First-principles data

Q: What does PBEsol give for Mn substituting for Ga in GaN (space group P42/mnm) (1 in 16) (remark: doubtful)?
A: The calculated widest gap in the density of states around E_F is 0.682 eV.
In the lab, undoped GaN (wurtzite, P63mc) shows a band gap of 3.4 eV (optical).

Q: What does HSE06+D3(BJ) give for neutral sulfur on the selenium site (SSe) (site 1 of 7) in ordered In₀.₅Ga₀.₅S₀.₁₂₅Se₀.₈₇₅ (space group P1) (32-site supercell)?
A: The calculated widest gap in the density of states around E_F is 1.378 eV and the calculated occupied-unoccupied gap is 1.378 eV.

Task: estimate the HSE06 result for Se substituting for S (site 3 of 4) in Rb2AgAsS4 (space group P-1) (1 in 16).
Answer: calculated widest gap in the density of states around E_F 2.597 eV and calculated occupied-unoccupied gap 2.597 eV

Q: What does r²SCAN0 give for CoBaSO (space group P2₁/m)?
A: The calculated widest gap in the density of states around E_F is 4.228 eV, the calculated occupied-unoccupied gap is 4.228 eV and the maximum site-projected spin moment is 2.538 μB.
In experiments on CoBaSO (Cmcm), the band gap is 1.3 eV (single crystal, 295 K, optical conductivity from reflectance). In experiments on CoBaSO (orthorhombic, BaZnSO type, Cmcm), the ordered moment is 2.75 μB (for Co, neutron powder diffraction).

Task: estimate the PBEsol result for a neutral N vacancy (site 4 of 6) in In2AlN3 (space group P3m1) (36-atom cell).
Answer: calculated widest gap in the density of states around E_F 0.400 eV and calculated occupied-unoccupied gap 0.000 eV

Task: estimate the DSH result for a neutral Zn-on-Sc antisite in ScZnCrO4 (space group Imma) (28-atom cell).
Answer: calculated widest gap in the density of states around E_F 4.291 eV, calculated occupied-unoccupied gap 0.000 eV, total spin moment per cell 1 μB and maximum site-projected spin moment 2.631 μB

Q: What does mBEEF give for B substituting for Zn in Rb2MgZnF6 (space group P4/mmm) (1 in 4)?
A: The calculated widest gap in the density of states around E_F is 5.509 eV and the calculated occupied-unoccupied gap is 0.000 eV.

Task: estimate the HSE06+SOC result for a neutral Se vacancy in NaCrSe2 (space group P-3m1) (36-atom cell) (remark: doubtful).
Answer: calculated widest gap in the density of states around E_F 0.512 eV and calculated occupied-unoccupied gap 0.512 eV